Computed values

SiO2 [C2], -2.4% biaxial strain in the (010) plane, other dimensions held by HISS => calculated electronic band gap 8.58 eV; vs expt.: unstrained SiO2 (phase not stated): band gap = 9.0 eV (indirect)
TaNbAs4 [#8], -3% strain applied along the [001] axis by PBEsol => calculated electronic band gap 0.00 eV
HfVInN [#164] by HSE06 => calculated electronic band gap 0.00 eV
LaIn2Al [P4/mmm] by HSE12s => calculated electronic band gap 0.00 eV
MgYCu2 [P63/mmc] by HSE06 => calculated electronic band gap 0.00 eV
AuTi2As3 [#115] by PBEsol => calculated electronic band gap 0.00 eV
CdI2-type HfSe2, -0.5% strain applied along the [0001] axis by rev-vdW-DF2 => calculated electronic band gap 0.34 eV; vs expt.: unstrained HfSe2 (CdI2 type, P-3m1): band gap = 1.13 eV (indirect, optical absorption)
MgCuTeF [#129] by PBEsol => calculated electronic band gap 0.19 eV
Mg3ZnSi2O8 [#166] by DD-r²SCANH+SOC => calculated electronic band gap 7.76 eV
SrCaSF2 [#123], 2/2 superlattice by HSE06 => calculated electronic band gap 4.03 eV
YInF6 [#225] by HSE06 => calculated electronic band gap 8.28 eV
HgMg2S3 [#8] by HSE06 => calculated electronic band gap 2.09 eV
BaScAgS2Se [#63], pressurized to 2 GPa by TASK => calculated electronic band gap 1.93 eV
Ba3BeN2S [#123] by HISS+SOC => calculated electronic band gap 1.21 eV
In3GaN4 [#215] by rSCAN => calculated electronic band gap 0.29 eV
MgPbF6 [R-3] by r²SCAN+D3(BJ) => calculated electronic band gap 4.00 eV
IrRuCuAl [#216] by N12 => calculated electronic band gap 0.00 eV
Ti5WCu2 [#139] by rev-vdW-DF2 => calculated electronic band gap 0.00 eV
W5Ru3 [#123] by HSE06 => calculated electronic band gap 0.00 eV
NaScSe2 [#122] by DD-r²SCANH => calculated electronic band gap 4.37 eV
YAgSe2 [#113] by optB88-vdW => calculated electronic band gap 1.03 eV
Al4GaPAs4 [#160] by HSE06 => calculated electronic band gap 2.03 eV
Cd5SeTe4 [Imm2] by r²SCAN0 => calculated electronic band gap 2.26 eV; vs expt.: Cd5SeTe4 (alloy, F-43m): band gap = 1.43 eV (photoluminescence)
MnCr2Se4 [#2] by LDA (remark: doubtful: the gap is so narrow that the bands may be crossed or inverted) => calculated electronic band gap 0.05 eV
Sr2MnO2Cl2 [#139], -1.6% strain applied along the [001] axis by r²SCAN+rVV10 (remark: doubtful: the gap is so narrow that the bands may be crossed or inverted) => calculated electronic band gap 0.07 eV
MgTlCl3 [Pm-3m] by HSE06 => calculated electronic band gap 5.42 eV
Ta4VC2N3 [#156] by HSE06 => calculated electronic band gap 0.00 eV
ZrAl3-type Pd3In [#139], +1% strain applied along the [001] axis by r2SCAN => calculated electronic band gap 0.00 eV
Cd4As3P5 [#3] by HSE06 => calculated electronic band gap 1.26 eV
Bi2TiO5 [#36] by AM05 => calculated electronic band gap 2.68 eV
MgCd2HgS4 [#121] by B3LYP+SOC => calculated electronic band gap 2.43 eV
Cd5HgSe4Te2 [#156] by SCAN0 => calculated electronic band gap 1.28 eV